According to DFT (r2SCAN), β-silicon nitride (biaxial ε_∥ = +2%, (10-10) plane) has a hole conductivity effective mass (directional harmonic mean) of 1.008 m₀.
According to revPBE, Nb2CaBaO6 [P4/mmm] (biaxial ε_∥ = -1.5%, (001) plane) has a computed energy gap of 0.00 eV.
At the DFT (PBE) level, HfZrPb2O6 [Pmm2] (-1.6% uniaxial deformation along [001]) (remark: doubtful) shows a hole conductivity effective mass (directional harmonic mean) of 0.611 m₀.
At the DFT (PBEsol) level, Fe2NiPtB4 [Pm] (-1% biaxial strain in the (001) plane) shows a mean atomic volume of 8.4 Å³ per atom.
According to DFT-LDA, Ga3Ti2Hf3 [P6_3/mcm] (biaxial ε_∥ = +2.4%, (0001) plane) (remark: doubtful: the average over energy may be far from the value at the Fermi level itself, and can even change the other way) has a N(E) within ~0.4 eV of E_F of 0.946 states/eV per atom.
At the r2SCAN+rVV10 level, SnGe4SeTe4 [Cm] (biaxial ε_∥ = -3%, (100) plane) shows a mean atomic volume of 27.1 Å³ per atom.
At the PBE+D3(BJ) level, SiGeN2F2 [Cmmm] (pressurized to 4.5 GPa) shows a mean atomic volume of 9.8 Å³ per atom.
According to DFT (PBEsol), ScTaO4 (scandium tantalate) [P2_1] ((100) biaxial strain, ε_∥ = +4.5%, ε_⊥ = 0) has a hole conductivity effective mass (directional harmonic mean) of 1.143 m₀, a total energy per atom referenced to zero strain of 57.11 meV atom⁻¹ and an average in-plane normal stress (+ tensile, − compressive) of 16.24 GPa.
According to DFT (PBE), Sn2CuSb2 [P-3m1] (pressurized to 2 GPa) has a mean atomic volume of 23.9 Å³ per atom.
At the DFT-LDA level, ZrSi4CGe4 [R3m] (pressurized to 3 GPa) shows a computed energy gap of 0.00 eV.
At the PET-MAD-S 1.6 (machine-learned potential) level, In6PAs2Sb3 [Pm] shows a mean atomic volume of 31.0 Å³ per atom.
At the DFT (PBEsol) level, Co4Fe3Mn [Cm] (biaxial ε_∥ = +1.6%, (001) plane) (remark: doubtful) shows a N(E) within ~0.2 eV of E_F of 0.997 states/eV per atom.
At the DFT (r2SCAN) level, antifluorite lithium telluride (pressurized to 0.5 GPa) shows a mean atomic volume of 22.5 Å³ per atom. Experiment gives Li2Te (Fm-3m) at ambient pressure a volume of 22.93 Å³/atom (diffraction).
At the CHGNet 0.3.0 (machine-learned potential) level, Rb2SnCl6 (rubidium hexachlorostannate) [Fm-3m] (pressurized to 1 GPa) shows a lowest optical-branch frequency at the BZ center (negative for an imaginary mode) of 33.44 cm^-1.
According to PW91, Al2SiO5 [Pnnm] has an effective mass of electrons of 0.91 m₀.
According to GW (G₀W₀@PBE), zirconium nickel tin half-Heusler ((001) biaxial strain, ε_∥ = +2%, ε_⊥ = 0) has a computed energy gap of 0.91 eV. When unstrained ZrNiSn (half-Heusler, F-43m) is measured, the band gap is 0.66 eV (single crystal, ARPES).